Computed values

We ran GGA-PBEsol on ordered Mg₀.₅Zn₀.₅Se [#160] and found that its mean atomic volume is 24.2 Å3/atom.
When LiNiOS [R3m] is calculated with GGA-PBE, the mean atomic volume is 11.6 Å3/atom.
We ran PET-MAD-S 1.6 (machine-learned potential) on LiBaH3 [Pm-3m] and found that its mean atomic volume is 12.7 Å3/atom.
We ran DFT-LDA on InS (indium(II) sulfide) [#58] (started as Pnnm) (remark: doubtful: it relaxed to a cell whose proportions differ from the given one's by over 8%) and found that its mean atomic volume is 22.0 Å3/atom. In experiments on InS (Pnnm), the volume is 23.29 Å³/atom (diffraction).